First-principles data

InAl2As3 [Imm2, no. 44], (010)-oriented surface, 12.4 Å thick | HSEsol | electron affinity 4.12 eV
ZnO [F-43m, no. 216], (110)-oriented surface, 8.2 Å thick | GGA-PBE | electron affinity 4.69 eV [experiment: ZnO (wurtzite, P63mc): electron affinity 4.35 eV]
Sn3GeS6Se2 [C2/m, no. 12] | GGA-PBE | volume 24.6 Å³ per atom
CuHg3S4 [Pmm2, no. 25], Ga_Hg (site 2 of 2), Ga doping level: 8.33% | GGA-PBEsol | unit-cell edge length a 3.957 Å | lattice parameter b 8.025 Å | cell parameter along the c axis 5.693 Å | ⟨d_NN⟩ (dopant site, 4-fold coordination) 2.313 Å | volume change per atom -1.145 %
AuSn [Cmcm, no. 63], (11-20) biaxial strain, ε_∥ = -1.5% | GGA-PBEsol | unit-cell edge length a 4.412 Å | lattice parameter b 7.397 Å | cell parameter along the c axis 5.451 Å
Sc3AlN4 [R-3m, no. 166], S_N (next to 6 Sc), S doping level: 25% | GGA-PBEsol | unit-cell edge length a 3.180 Å | cell parameter along the c axis 32.21 Å | ⟨d_NN⟩ (dopant site, 6-fold coordination) 2.543 Å | volume change per atom 12.62 %
SiGe [Amm2], (010) surface, 5.9 Å film, hydrogen-capped | r²SCAN (remark: doubtful: it includes the strain energy of another functional's geometry) | surface energy γ relative to the bulk crystal and gas-phase H2 0.221 J m⁻²
TiPBr [Pmmn, no. 59] | PBE+D3(BJ) (remark: without LO-TO splitting) | highest-frequency Γ mode without LO–TO splitting 372 cm-1
SrLaAlO4 [I4mm, no. 107], Br_O (site 2 of 3), substitution level 1/20 | SevenNet-0 (machine-learned potential) | substitutional energy 3.98 eV
Sb4Se3Te2S [Pm, no. 6] | PET-OMat-S+D3(BJ) (machine-learned potential) | volume 27.8 Å³ per atom
Ga4PAs3 [R3m], Zn substituting for Ga (site 1 of 4), under -0.5% of biaxial strain in the (0001) plane ({111} on the underlying cubic axes), 1 in 16 | LDA | computed width of the largest electronic gap close to E_F 0.342 eV | computed HOMO-LUMO gap 0.000 eV [experiment: Ga4PAs3 (alloy, F-43m): band gap 1.72 eV (film, photoluminescence)]
CsBe2BO3F2 [R32, no. 155], neutral Cs_i, 36-atom simulation cell, with respect to the elemental phases | SevenNet-0 (machine-learned potential) | defect formation enthalpy ΔH_f 1.27 eV
SnGeS2 [Pmc21, no. 26], ultrathin sheet, 5L | LDA (remark: doubtful) | electron work function 3.37 eV
MgPd6Au [P4/mmm, no. 123] | LDA | density of states N(E) averaged over approximately E_F ± 0.4 eV 0.886 states/eV per atom
In3AlTeSe3 [P3m1, no. 156] | PBE0 | computed energy gap 1.97 eV
BiSbSe2Te [R3m, no. 160] | optB88-vdW | computed minimum direct band gap 0.375 eV [experiment: BiSbSe2Te (tetradymite solid solution, R-3m): band gap 0.3 eV (77 K, scanning tunneling spectroscopy)]
Sb4SeTe5 [C2/m, no. 12], (010)-oriented surface, 6.3 Å thick | revPBE | computed energy gap 0.00 eV
zinc-blende CdSe, (110)-oriented surface, 6.6 Å thick | LDA | ionization potential (IP) 5.84 eV [experiment: CdSe (phase not stated): ionisation energy 6.62 eV (single crystal, (110) face, 1x1 surface)]
BaTiO3 [Pm], neutral O vacancy (next to 1 Ti), 30-atom cell | GGA-PBEsol (remark: doubtful: the moment doesn't fit the electron count, so bands are partly filled on this k-mesh) | total spin moment per cell 1.236 μ_B | maximum local spin moment 0.148 μ_B
LiAg2 [P-3m1, no. 164] | GGA-PBE | volume 16.9 Å³ per atom
Au3CuNi2Sn2 [Amm2, no. 38], Co_Cu, substitution level 1/4 | GGA-PBEsol | substitutional energy 0.60 eV
Ga4Sb3P [P-43m, no. 215], Se_Sb, Se doping level: 8.33% | r²SCAN | density of states N(E) averaged over approximately E_F ± 0.4 eV 0.169 states/eV per atom
MgAl2 [Cmcm, no. 63] | GGA-PBE | computed energy gap 0.00 eV
ferrite (Fe), (001)-oriented surface, 5.7 Å thick | r²SCAN | electron work function 3.76 eV [experiment: work function 4.68 eV (bcc, single crystal, (001) face)]